Simulation summary

formula & space group & system & functional & remark & result & expt. \\
\hline
roquesite (copper indium sulfide) & - & - & r2SCANh & - & calculated widest gap near the Fermi level 1.098 eV; calculated gap between filled and empty levels 1.098 eV & band gap = 1.55 eV (chalcopyrite, single crystal, 4.2 K, photoluminescence) \\
Al$_{6}$P$_{2}$As$_{3}$Sb & P3m1 & Te replacing As (site 3 of 3), substitution level 1/12 & DFT (r2SCAN) & doubtful & calculated widest gap near the Fermi level 0.597 eV & - \\
copper molybdate-III & - & - & r2SCAN0 & not the ground state & calculated widest gap near the Fermi level 4.049 eV; calculated gap between filled and empty levels 4.049 eV; largest spin moment on one atom 0.811 μB & - \\
MgGa$_{2}$HfO$_{6}$ & R3 & Li replacing Mg, substitution level 1/4 & hybrid DFT (HSE06) & - & calculated widest gap near the Fermi level 4.891 eV; calculated gap between filled and empty levels 0.000 eV; net spin moment of the cell 1 μB; largest spin moment on one atom 0.164 μB & - \\
Sn6SiO8 & I-4m2 & Pb substituting for Sn, 1 in 12 & B1WC & - & calculated widest gap near the Fermi level 2.181 eV; calculated gap between filled and empty levels 2.181 eV & - \\
Sr$_{4}$OCl$_{6}$ (strontium oxychloride) & P6$_{3}$mc & Ba replacing Sr (10-fold site), substitution level 1/16 & r2SCAN+rVV10 & - & calculated widest gap near the Fermi level 5.208 eV; calculated gap between filled and empty levels 5.208 eV & - \\
Ag2ZnI4 & Pmn21 & Cd substituting for Zn, 1 in 4 & GW (G₀W₀@r2SCAN) & - & calculated widest gap near the Fermi level 3.536 eV; calculated gap between filled and empty levels 3.536 eV & - \\
Cs$_{2}$SnCl$_{4}$Br$_{2}$ & I4/mmm & neutral Cu at an interstitial site, 36-atom host supercell & DFT (PBEsol) & - & calculated widest gap near the Fermi level 1.482 eV; calculated gap between filled and empty levels 0.000 eV & - \\
Zr2Sn3S5Se5 & P3m1 & - & PBE0-1/3 & - & calculated widest gap near the Fermi level 2.274 eV; calculated gap between filled and empty levels 2.274 eV & - \\
Ba3Ga3Si2NbO14 & P321 & Y substituting for Ba, 1 in 6 & hybrid DFT (HSE06) & - & calculated widest gap near the Fermi level 5.000 eV; calculated gap between filled and empty levels 0.000 eV & - \\
minium (red lead) & - & Cd replacing Pb (3-fold site), substitution level 1/12 & r2SCAN+rVV10 & - & calculated widest gap near the Fermi level 1.746 eV; calculated gap between filled and empty levels 1.746 eV & Pb3O4 (P42/mbc): band gap = 2.1 eV (n-type) \\
In$_{4}$GaAl$_{3}$P$_{8}$ & Cm & Ge replacing Al (site 2 of 2), substitution level 1/6 & DFT (r2SCAN) & - & calculated widest gap near the Fermi level 1.193 eV; calculated gap between filled and empty levels 0.000 eV & - \\